Within r2SCAN meta-GGA, Sn$_2$AuSb$_2$ (space group C222) (-0.75% axial strain in the [100] direction) is found to have an a of 6.362 angstrom, a b-axis lattice constant of 12.43 angstrom, a cell parameter along the c axis of 6.672 angstrom, a mass density of 8.536 g/cm3, an average nearest-neighbor distance ⟨d$_{NN}$⟩ of 2.830 angstrom and a shortest Sb nearest-neighbour distance of 2.830 angstrom.
Within DFT (PBEsol), ordered Sc<sub>0.5</sub>In<sub>0.25</sub>Ga<sub>0.125</sub>Al<sub>0.125</sub>N (space group Cm) is found to have an a of 20.42 angstrom, a b-axis lattice constant of 3.154 angstrom, a cell parameter along the c axis of 5.475 angstrom, a mass density of 5.845 g/cm3, an average nearest-neighbor distance ⟨d$_{NN}$⟩ of 2.177 angstrom and a lattice angle β of the conventional cell of 94.91 deg.
CoFeB (space group Cm) (+0.8% axial strain in the [010] direction) was studied in DFT (PBEsol), where its a equals 7.048 angstrom, its b-axis lattice constant equals 4.177 angstrom, its cell parameter along the c axis equals 6.977 angstrom, its mass density equals 8.122 g/cm3, its average nearest-neighbor distance ⟨d$_{NN}$⟩ equals 2.097 angstrom and its shortest B nearest-neighbour distance equals 2.043 angstrom.
Within DFT (PBE), SiWO$_5$ (space group I4mm) (3 GPa) is found to have an a of 4.937 angstrom, a cell parameter along the c axis of 8.498 angstrom, a mass density of 4.682 g/cm3 and an average nearest-neighbor distance ⟨d$_{NN}$⟩ of 1.716 angstrom.
Within DFT (PBEsol), Zr$_2$N$_2$S (space group P6$_3$/mmc) (3 GPa) is found to have an a of 3.575 angstrom, a cell parameter along the c axis of 12.62 angstrom, a mass density of 5.763 g/cm3, an average nearest-neighbor distance ⟨d$_{NN}$⟩ of 2.243 angstrom, a shortest S nearest-neighbour distance of 2.774 angstrom and a longest center-to-vertex distance in the S coordination polyhedron of 3.084 angstrom. Experimentally, Zr2N2S (P63/mmc) at ambient pressure has a = 3.602, c = 12.817 Å (powder, diffraction).
HfTiO2 (space group R-3m) was studied in DFT (PBEsol), where its a equals 2.894 angstrom, its cell parameter along the c axis equals 17.29 angstrom, its mass density equals 10.26 g/cm3, its average nearest-neighbor distance ⟨d$_{NN}$⟩ equals 2.174 angstrom, its shortest Ti nearest-neighbour distance equals 2.139 angstrom and its longest center-to-vertex distance in the Ti coordination polyhedron equals 2.139 angstrom.
Within DFT (PBEsol), NaOH (space group Pbcm) is found to have an a of 3.082 angstrom, a b-axis lattice constant of 5.983 angstrom, a cell parameter along the c axis of 6.190 angstrom, a mass density of 2.327 g/cm3 and an average nearest-neighbor distance ⟨d$_{NN}$⟩ of 1.435 angstrom. Experimentally, NaOH (Cmcm) has a density of 2.03 g/cm³.
Within PBE+U, CoAg$_2$F$_5$ (space group C2/c) is found to have an a of 11.09 angstrom, a b-axis lattice constant of 5.624 angstrom, a cell parameter along the c axis of 7.782 angstrom and a lattice angle β of the conventional cell of 110.2 deg.
Nb$_2$CN (space group P3m1) (-1% axial strain in the [1-100] direction) was studied in DFT (PBE), where its a equals 3.274 angstrom, its cell parameter along the c axis equals 5.842 angstrom, its mass density equals 6.434 g/cm3, its average nearest-neighbor distance ⟨d$_{NN}$⟩ equals 2.031 angstrom, its shortest N nearest-neighbour distance equals 2.030 angstrom and its longest center-to-vertex distance in the N coordination polyhedron equals 2.116 angstrom.
ZrTi6PtSi8 (space group Pm) (+2.25% uniaxial strain along [001]) was studied in r2SCAN meta-GGA, where its a equals 4.998 angstrom, its b-axis lattice constant equals 3.653 angstrom, its cell parameter along the c axis equals 13.41 angstrom, its mass density equals 5.414 g/cm3, its average nearest-neighbor distance ⟨d$_{NN}$⟩ equals 2.484 angstrom and its shortest Si nearest-neighbour distance equals 2.393 angstrom.
W2MoGe3Si3 (space group I4mm) was studied in r2SCAN meta-GGA, where its a equals 3.267 angstrom, its cell parameter along the c axis equals 24.01 angstrom, its mass density equals 9.925 g/cm3 and its average nearest-neighbor distance ⟨d$_{NN}$⟩ equals 2.611 angstrom.
Within PBE+U, Ni$_2$EuTbB$_8$ (space group I4/mmm) is found to have an a of 7.618 angstrom and a cell parameter along the c axis of 8.586 angstrom.
Co$_6$ScGe$_6$ (space group P6/mmm) was studied in DFT (PBE), where its a equals 5.051 angstrom, its cell parameter along the c axis equals 7.775 angstrom, its mass density equals 8.065 g/cm3 and its average nearest-neighbor distance ⟨d$_{NN}$⟩ equals 2.454 angstrom. Experiment gives it a = 5.056, c = 7.799 Å (HfFe6Ge6 type).
MnAsP$_4$ (space group Pna2$_1$) was studied in DFT (PBE), where its a equals 9.739 angstrom, its b-axis lattice constant equals 5.579 angstrom and its cell parameter along the c axis equals 7.034 angstrom.
Within DFT (PBE), 27R-SiC is found to have an a of 3.094 angstrom, a cell parameter along the c axis of 68.36 angstrom, a mass density of 3.172 g/cm3, an average nearest-neighbor distance ⟨d$_{NN}$⟩ of 1.895 angstrom, a shortest C nearest-neighbour distance of 1.893 angstrom and a longest center-to-vertex distance in the C coordination polyhedron of 1.904 angstrom. In experiments on it, a = 3.073, c = 67.86 Å (27R) and the density is 3.21 g/cm³ (27R).
A 2D slab of HgSbSeS$_2$ was studied in DFT (PBEsol), where its a equals 6.475 angstrom, its b-axis lattice constant equals 6.525 angstrom, its average nearest-neighbor distance ⟨d$_{NN}$⟩ equals 2.415 angstrom and its thickness excluding van der Waals radii equals 5.306 angstrom.
ordered Mg$_{0.2}$Zn$_{0.8}$O (space group I-4) was studied in DFT (PBEsol), where its a equals 7.207 angstrom, its cell parameter along the c axis equals 4.559 angstrom, its mass density equals 5.129 g/cm3, its average nearest-neighbor distance ⟨d$_{NN}$⟩ equals 1.970 angstrom, its shortest Zn nearest-neighbour distance equals 1.973 angstrom and its longest center-to-vertex distance in the Zn coordination polyhedron equals 1.979 angstrom.
GaInZn$_3$O$_6$ (space group R3m) (+1.5% axial strain in the [0001] direction) was studied in DFT (PBE), where its a equals 3.324 angstrom, its cell parameter along the c axis equals 42.68 angstrom, its mass density equals 5.813 g/cm3, its average nearest-neighbor distance ⟨d$_{NN}$⟩ equals 2.013 angstrom, its shortest O nearest-neighbour distance equals 1.919 angstrom and its longest center-to-vertex distance in the O coordination polyhedron equals 2.221 angstrom.
Within DFT (PBEsol), HfGeSi$_4$N$_8$ (space group Pm) (+1.5% axial strain in the [010] direction) is found to have an a of 7.828 angstrom, a b-axis lattice constant of 3.057 angstrom, a cell parameter along the c axis of 7.855 angstrom, a mass density of 4.757 g/cm3, an average nearest-neighbor distance ⟨d$_{NN}$⟩ of 1.764 angstrom and a shortest Hf nearest-neighbour distance of 1.955 angstrom.
ZnMgGe$_2$O$_6$ (space group R3) (+4.5% equibiaxial strain in (0001)) was studied in DFT (PBEsol), where its a equals 5.193 angstrom, its cell parameter along the c axis equals 13.45 angstrom, its mass density equals 5.248 g/cm3, its average nearest-neighbor distance ⟨d$_{NN}$⟩ equals 1.952 angstrom, its shortest Zn nearest-neighbour distance equals 2.028 angstrom and its longest center-to-vertex distance in the Zn coordination polyhedron equals 2.028 angstrom.
L10 CuNi was studied in DFT (PBE), where its a equals 2.504 angstrom, its cell parameter along the c axis equals 3.607 angstrom, its mass density equals 8.977 g/cm3, its average nearest-neighbor distance ⟨d$_{NN}$⟩ equals 2.504 angstrom, its shortest Ni nearest-neighbour distance equals 2.504 angstrom and its longest center-to-vertex distance in the Ni coordination polyhedron equals 2.527 angstrom.
ordered Ge$_{0.25}$Si$_{0.75}$O$_2$ (space group C2/m) (-1.5% equibiaxial strain in (100)) was studied in DFT (PBEsol), where its a equals 8.616 angstrom, its b-axis lattice constant equals 5.392 angstrom, its cell parameter along the c axis equals 4.192 angstrom, its mass density equals 4.859 g/cm3, its average nearest-neighbor distance ⟨d$_{NN}$⟩ equals 1.765 angstrom and its shortest Si nearest-neighbour distance equals 1.751 angstrom.
MoSTe (space group R3m) was studied in PBE+D3(BJ), where its a equals 3.322 angstrom, its cell parameter along the c axis equals 19.08 angstrom, its mass density equals 6.982 g/cm3, its average nearest-neighbor distance ⟨d$_{NN}$⟩ equals 2.514 angstrom, its shortest Mo nearest-neighbour distance equals 2.418 angstrom and its longest center-to-vertex distance in the Mo coordination polyhedron equals 2.707 angstrom.
ordered In$_{0.625}$Sc$_{0.375}$N (space group Cmm2) (+0.75% equibiaxial strain in (010)) was studied in DFT (PBEsol), where its a equals 7.048 angstrom, its b-axis lattice constant equals 6.955 angstrom, its cell parameter along the c axis equals 9.877 angstrom, its mass density equals 5.632 g/cm3, its average nearest-neighbor distance ⟨d$_{NN}$⟩ equals 2.126 angstrom and its shortest N nearest-neighbour distance equals 2.094 angstrom.
Al$_2$InSb$_3$ (space group P3m1) (+0.5% axial strain in the [0001] direction) was studied in DFT (PBEsol), where its a equals 4.440 angstrom, its cell parameter along the c axis equals 10.93 angstrom, its mass density equals 4.753 g/cm3, its average nearest-neighbor distance ⟨d$_{NN}$⟩ equals 2.694 angstrom, its shortest Sb nearest-neighbour distance equals 2.665 angstrom and its longest center-to-vertex distance in the Sb coordination polyhedron equals 2.821 angstrom.
HfWZr2Si4 (space group Pm) (-1% uniaxial strain along [010]) was studied in DFT (PBEsol), where its a equals 5.150 angstrom, its b-axis lattice constant equals 3.729 angstrom, its cell parameter along the c axis equals 6.724 angstrom, its mass density equals 8.452 g/cm3, its average nearest-neighbor distance ⟨d$_{NN}$⟩ equals 2.535 angstrom and its shortest Hf nearest-neighbour distance equals 2.684 angstrom.
ordered Sn$_{0.2}$Ge$_{0.2}$Si$_{0.6}$ (space group R3m) (-1% equibiaxial strain in (0001)) was studied in DFT (PBEsol), where its a equals 3.988 angstrom, its cell parameter along the c axis equals 49.72 angstrom, its mass density equals 4.010 g/cm3, its average nearest-neighbor distance ⟨d$_{NN}$⟩ equals 2.405 angstrom, its shortest Sn nearest-neighbour distance equals 2.514 angstrom and its longest center-to-vertex distance in the Sn coordination polyhedron equals 2.635 angstrom.
Zn$_2$CdMgO$_4$ (space group P3m1) (-1% equibiaxial strain in (11-20)) was studied in DFT (PBEsol), where its a equals 3.300 angstrom, its cell parameter along the c axis equals 10.72 angstrom, its mass density equals 5.384 g/cm3, its average nearest-neighbor distance ⟨d$_{NN}$⟩ equals 1.986 angstrom, its shortest Mg nearest-neighbour distance equals 1.952 angstrom and its longest center-to-vertex distance in the Mg coordination polyhedron equals 1.993 angstrom.
Within DFT-LDA, Ga$_{10}$Co$_2$HfSr (space group Pmmm) is found to have an a of 4.097 angstrom, a b-axis lattice constant of 6.666 angstrom, a cell parameter along the c axis of 8.221 angstrom, a mass density of 7.997 g/cm3 and an average nearest-neighbor distance ⟨d$_{NN}$⟩ of 2.526 angstrom.
Mg5Co9P7 (space group P-6) was studied in DFT (PBEsol), where its a equals 9.090 angstrom, its cell parameter along the c axis equals 3.571 angstrom, its mass density equals 5.645 g/cm3 and its average nearest-neighbor distance ⟨d$_{NN}$⟩ equals 2.275 angstrom.
Within PBE+U, Co$_2$MnCs$_3$F$_9$ (space group P6$_3$/mmc) is found to have an a of 6.237 angstrom and a cell parameter along the c axis of 15.03 angstrom.
Within DFT (PBE), rhombohedral FeF3 (space group R-3c) (remark: doubtful) is found to have an a of 5.419 angstrom. In experiments on it, a = 5.23, c = 13.38 Å (DO12).